Q: What does r²SCAN give for LaAg2Al2 [I4/mmm]?
A: The length of lattice vector a is 4.534 Å, the c-axis lattice parameter is 10.46 Å, the ρ_calc is 6.308 g/cm³, the average nearest-neighbor distance is 2.769 Å, the minimum first-shell distance around La is 3.453 Å and the largest La–ligand distance in the first coordination shell is 3.462 Å.

Q: What does r²SCAN give for tetragonal ordered Hf0.5Zr1.5Pt [P4mm, no. 99]?
A: The length of lattice vector a is 3.350 Å, the c-axis lattice parameter is 10.57 Å, the ρ_calc is 11.79 g/cm³ and the average nearest-neighbor distance is 2.881 Å.

Task: estimate the r²SCAN result for orthorhombic VRh [Cmmm, no. 65] ([001] axis strained uniaxially by +0.8%).
Answer: length of lattice vector a 5.726 Å, unit-cell edge length b 6.677 Å, c-axis lattice parameter 2.810 Å, ρ_calc 9.511 g/cm³, average nearest-neighbor distance 2.480 Å and minimum first-shell distance around V 2.329 Å

Task: estimate the r²SCAN result for ZrTiGe [P4/nmm].
Answer: length of lattice vector a 3.831 Å, c-axis lattice parameter 7.413 Å, ρ_calc 6.463 g/cm³, average nearest-neighbor distance 2.742 Å and avg. distance from Ti to its 8 NNs 2.712 Å

Task: estimate the r²SCAN result for Ga2SeTe2 [Imm2] (+1% biaxial strain in the (001) plane).
Answer: length of lattice vector a 4.188 Å, unit-cell edge length b 12.34 Å, c-axis lattice parameter 5.919 Å, ρ_calc 5.141 g/cm³, average nearest-neighbor distance 2.478 Å and minimum first-shell distance around Te 2.655 Å

Task: estimate the r²SCAN result for orthorhombic MoW2N6 [C222, no. 21].
Answer: length of lattice vector a 5.807 Å, unit-cell edge length b 10.04 Å, c-axis lattice parameter 6.384 Å, ρ_calc 4.888 g/cm³, average nearest-neighbor distance 1.839 Å and minimum first-shell distance around Mo 1.835 Å

Task: estimate the r²SCAN result for Cu2MgSiO4 [C2/m].
Answer: length of lattice vector a 11.32 Å, unit-cell edge length b 2.830 Å, c-axis lattice parameter 5.099 Å, ρ_calc 4.993 g/cm³, average nearest-neighbor distance 1.831 Å and conventional unit cell angle β 97.74 deg

Task: estimate the r2SCAN+D3(BJ) result for 1T-vanadium(IV) sulfide ([11-20] axis strained uniaxially by -1.2%).
Answer: length of lattice vector a 3.239 Å, c-axis lattice parameter 5.727 Å, ρ_calc 3.696 g/cm³, average nearest-neighbor distance 2.345 Å, minimum first-shell distance around V 2.345 Å and largest V–ligand distance in the first coordination shell 2.355 Å
Experiment gives unstrained VS2 (P-3m1) a = 3.22 Å.